Computed values

We ran DFT (PBEsol) on CoPt [#221] (fixed CoFe cell) (remark: doubtful) and found that its elastic modulus C11 is 302.2 GPa. We ran DFT (PBEsol) on Ca2ScNbO6 [#123] and found that its V/N is 12.7 A^3/atom. We ran MACE-MPA-0 (machine-learned potential) on Pb3Zn2S4Se [#160] and found that its lowest ω_opt(Γ) (< 0 if imaginary) is 21.63 cm^-1. When TiV3O6 [#146] (biaxial ε_∥ = +0.5%, (0001) plane) is calculated with MACE-MPA-0 (machine-learned potential), the E(ε) − E(0) is 0.480 meV atom⁻¹ and the mean in-plane normal stress in the tension-positive convention is 1.431 GPa. Experiment gives unstrained WS2 (3R, R3m) an optical gap of 2.07 eV. When 3R-tungsten disulphide [#160] (+1% strain applied along the [0001] axis) is calculated with r2SCAN+D3(BJ), the calculated VBM–CBM gap is 1.20 eV. We ran DFT-LDA on SnSiGeO6 [P1] and found that its effective mass of electrons is 0.47 m_e. We ran DFT (PBEsol) on CrPb2O5 [#12] (+1.6% strain applied along the [100] axis) (remark: without LO-TO splitting) and found that its ω_max(Γ) is 889 cm^-1. When tetragonal iron(II) telluride [#129] is calculated with DFT-LDA (remark: doubtful: the cells may be in different spin or electronic states, so their differences needn't come from the stated change), the elastic modulus C44 is 34.48 GPa. When AlBAs2 [#160] (uniaxial strain ∥ [1-100]: +3.6%, transverse dimensions constant) is calculated with DFT (PBEsol), the calculated minimum direct band gap is 0.253 eV. When CuAlOSe [#160] is calculated with DFT-LDA, the DOS near E_F (about ±0.2 eV) is 0.163 states/eV per atom and the mean magnitude of the group velocity on the Fermi surface is 3.915 10⁵ m/s. When LiCuO [#15] (at a pressure of 2.5 GPa) is calculated with HSE06 hybrid DFT, the calculated VBM–CBM gap is 1.39 eV. We ran MACE-MPA-0 (machine-learned potential) on MgHg2ZnSe4 [#25] (remark: without LO-TO splitting) and found that its ω_max(Γ) is 280 cm^-1. We ran PET-OMat-S (machine-learned potential) on CoNiPAs [#25] (at a pressure of 16 GPa) and found that its V/N is 12.1 A^3/atom. When MnCoB2 [#119] is calculated with PET-OMat-S (machine-learned potential), the bulk modulus B_0 is 280 GPa. Experimentally, unstrained PbTiO3 (P4mm) has a volume of 12.63 Å³/atom (diffraction). When tetragonal PTO [#99] (+4.5% strain applied along the [110] axis) is calculated with DFT-LDA, the V/N is 12.1 A^3/atom. When ordered Ta0.5Nb0.5N [#5] is calculated with WC (remark: doubtful), the hole effective mass (harmonic mean over directions) is 0.218 m_e. When Fe7Pt8Co [#65] is calculated with SevenNet-0 (machine-learned potential), the ΔH_f is -0.18 eV per atom. When AgCu2Sn [#6] (+1.6% strain applied along the [010] axis) is calculated with DFT-LDA, the unit cell dimension a is 4.783 Å, the b lattice parameter is 4.392 Å, the cell length c is 5.662 Å, the density is 9.877 g cm⁻³, the average nearest-neighbor distance ⟨d_NN⟩ is 2.635 Å and the distance from copper to the closest atom in its first coordination shell is 2.567 Å. We ran DFT (PBEsol) on Co3PdNi2 [P3m1] and found that its DOS near E_F (about ±0.2 eV) is 1.053 states/eV per atom, its spin polarization P close to the Fermi level is -69.17 % and its highest spin magnetic moment among all atomic sites is 1.856 μB. We ran rSCAN on ordered TaSe1.5Te0.5 [#156] (remark: doubtful: it includes the strain energy of another functional's geometry) and found that its ΔH_f is -0.77 eV per atom. We ran DFT (PBE) on Sr2AgGaO4 [#123] (fixed Sr2AgInO4 cell) and found that its average nearest-neighbor distance ⟨d_NN⟩ is 2.231 Å and its average distance from the Ga site to its 6 nearest neighbors is 2.098 Å. When LiLaPbP2 [#47] is calculated with DFT (PBE), the V/N is 22.6 A^3/atom. We ran MACE-MPA-0+D3(BJ) (machine-learned potential) on ScBiO2Te [#107] and found that its Voigt–Reuss–Hill shear modulus is 37.01 GPa, its isotropic Young's modulus in the Voigt–Reuss–Hill (VRH) scheme is 97.90 GPa, its elastic modulus C11 is 154.9 GPa, its elastic modulus C12 is 79.20 GPa, its elastic modulus C13 is 57.65 GPa and its elastic modulus C33 is 135.8 GPa. When tetragonal ZrOS [P4/nmm] (-1% biaxial strain in the (001) plane) is calculated with SevenNet-l3i5 (machine-learned potential), the E(ε) − E(0) is 2.384 meV atom⁻¹ and the mean in-plane normal stress in the tension-positive convention is -2.730 GPa.